Computed values

CsCl-type LaHg (Pm-3m) was studied in PBEsol+SOC, where its volume equals 28.1 Å³ per atom. As measured, LaHg (Pm-3m) has a volume of 28.85 Å³/atom (diffraction). SnHgSeTe (Pm) was studied in PBE, where its volume equals 29.1 Å³ per atom. Ta3VC4 (C2/m) (R-3m ordered phase) was studied in PBEsol, where its volume equals 10.5 Å³ per atom. HfMoTiO6 (Imm2) was studied in PBE, where its volume equals 10.2 Å³ per atom. Within PBE, Sr2SbNbO6 (P4/mmm) is found to have a volume of 14.6 Å³ per atom. Within PBEsol, tetragonal Ruddlesden-Popper Sr3Hf2O7 (I4/mmm) (at a pressure of 4.5 GPa) is found to have a volume of 14.0 Å³ per atom. zinc-blende gallium arsenide (F-43m) was studied in GFN1-xTB (tight binding), where its volume equals 24.1 Å³ per atom. In the lab, GaAs (F-43m) shows a volume of 22.59 Å³/atom (diffraction). SnSi2 (I-4m2) was studied in r2SCAN, where its volume equals 24.6 Å³ per atom. Within PBE, BiSmCuO4 (I4mm) is found to have a volume of 14.0 Å³ per atom. Within LAK, AlB2-type calcium disilicide (P6/mmm) is found to have a volume of 20.2 Å³ per atom. In experiments on CaSi2 (P-3m1), the volume is 22.25 Å³/atom (diffraction). Cd3ZnS4 (Cm) was studied in MACE-MPA-0 (machine-learned potential), where its volume equals 24.6 Å³ per atom. α-Ga4GeO8 (-1% biaxial strain parallel to (010)) was studied in MACE-MPA-0 (machine-learned potential), where its volume equals 11.1 Å³ per atom. As measured, unstrained Ga4GeO8 (C2/m) has a volume of 10.84 Å³/atom (diffraction). Within PBE, Ba2SiN2Cl2 (C2/m) (at a pressure of 2 GPa) is found to have a volume of 25.3 Å³ per atom. BaSrTi2O6 (Pm) (-1.2% biaxial strain in the (001) plane) was studied in CHGNet 0.3.0 (machine-learned potential), where its volume equals 12.9 Å³ per atom. CdSiMoO6 (P312) was studied in PET-MAD-S 1.6 (machine-learned potential), where its volume equals 11.2 Å³ per atom. Within PBEsol, spinel nickel cobalt sulfide is found to have a volume of 13.9 Å³ per atom.